Simulation summary

Calculations on Ba2ZnS3 (Pnma, orthorhombic) with PET-MAD-S 1.6+D3(BJ) (machine-learned potential) yield a volume of 26 Å³ per atom. Experimentally, it has a volume of 26.74 Å³/atom (diffraction).
Calculations on Fe2CoPd (P4/mmm, tetragonal) with PET-OMat-S (machine-learned potential) yield a volume of 13 Å³ per atom.
Calculations on columbium carbide (F-43m, cubic) with SevenNet-l3i5 (machine-learned potential) yield a volume of 14 Å³ per atom. As measured, NbC (Fm-3m) has a volume of 11.16 Å³/atom (diffraction).
Calculations on orthorhombic Ag3Sn with PBEsol yield a volume of 18 Å³ per atom. Experiment gives Ag3Sn (Pmmn) a volume of 18.49 Å³/atom (diffraction).
With LDA, we obtain for SnGe (F-43m) a volume of 28 Å³ per atom.
Calculations on La2NiPd3Zn3Ge3 (P3m1) with PBEsol yield a volume of 18 Å³ per atom.
Calculations on Na2Ag2TeSe (P4mm) with r2SCAN yield a volume of 24 Å³ per atom.
With PBE, we obtain for WMoSi4 (Cmme, orthorhombic) a volume of 14 Å³ per atom.
Calculations on TaWN2 (P-6m2) with PBEsol yield a volume of 10 Å³ per atom.
With PBEsol, we obtain for ferroelectric orthorhombic zirconium(IV) oxide a volume of 11 Å³ per atom. Experiment gives it a volume of 11.28 Å³/atom (diffraction).
Calculations on Bi2Sb2S3Te3 (Cm, monoclinic) with PET-OMAD-S+D3(BJ) (machine-learned potential) yield a volume of 27 Å³ per atom.
With PBE, we obtain for hafnium germanate (F222, orthorhombic) a volume of 13 Å³ per atom. Experimentally, HfGeO4 (I41/a) has a volume of 10.34 Å³/atom (diffraction).
With PBE, we obtain for CsBa3 (Fm-3m, cubic) a volume of 61 Å³ per atom.
Calculations on β-Si3N4 (P63/m) with non-SCC DFTB (tight binding) yield a volume of 10 Å³ per atom. Experiment gives it a volume of 10.42 Å³/atom (diffraction).
With PET-MAD-S 1.6+D3(BJ) (machine-learned potential), we obtain for γ-copper monochloride a volume of 19 Å³ per atom. In experiments on CuCl (F-43m), the volume is 19.90 Å³/atom (diffraction).
With Stillinger-Weber (force field), we obtain for CdZnS2 (P3m1, trigonal) a volume of 22 Å³ per atom.
Calculations on chromium orthoniobate (I41md, tetragonal) with MACE-MPA-0 (machine-learned potential) yield a volume of 11 Å³ per atom.
Calculations on VWSi4 (C2/m, monoclinic) with PBEsol yield a volume of 13 Å³ per atom.
With PET-MAD-S 1.6 (machine-learned potential), we obtain for LaHg2 (P6/mmm) a volume of 27 Å³ per atom. When it is measured, the volume is 25.83 Å³/atom (diffraction).
With PBEsol, we obtain for Na5InSe2S2 (P21, monoclinic) a volume of 24 Å³ per atom.
Calculations on In2YAlN4 (P3m1) with PBEsol yield a volume of 15 Å³ per atom.
With MACE-MPA-0 (machine-learned potential), we obtain for ZrHfTiGeO8 (Pm, monoclinic) a volume of 19 Å³ per atom.
With PBEsol, we obtain for MgBe2P2 (P-3m1, trigonal) a volume of 14 Å³ per atom.
Calculations on SnGeSi6O16 (C2, monoclinic) with SevenNet-0 (machine-learned potential) yield a volume of 16 Å³ per atom.
Calculations on bismuth sulphide (C2/m, monoclinic) with vdW-DF-C09 yield a volume of 26 Å³ per atom. As measured, Bi2S3 (Pnma) has a volume of 25.35 Å³/atom (diffraction).
Calculations on Cs4CdPb3Br12 (Im-3m, cubic) with PET-OMat-S (machine-learned potential) yield a volume of 41 Å³ per atom.
With MACE-MPA-0 (machine-learned potential), we obtain for GeSiO4 (Cmmm, orthorhombic) a volume of 9 Å³ per atom.
With LDA, we obtain for W (Im-3m) a volume of 15 Å³ per atom. Experimentally, it has a volume of 15.85 Å³/atom (diffraction).
Calculations on Rb2MgZnH6 (Fm-3m, cubic) with PET-MAD-S 1.6 (machine-learned potential) yield a volume of 13 Å³ per atom.
With r2SCAN, we obtain for Cd3Zn2SeTe4 (F222, orthorhombic) a volume of 31 Å³ per atom.
Calculations on In2SiGeO7 (Cm, monoclinic) with PBEsol+D3(BJ) yield a volume of 12 Å³ per atom.
Calculations on LiLaTiO4 (P4/nmm, tetragonal) with r2SCAN yield a volume of 12 Å³ per atom. When it is measured, the volume is 12.28 Å³/atom (diffraction).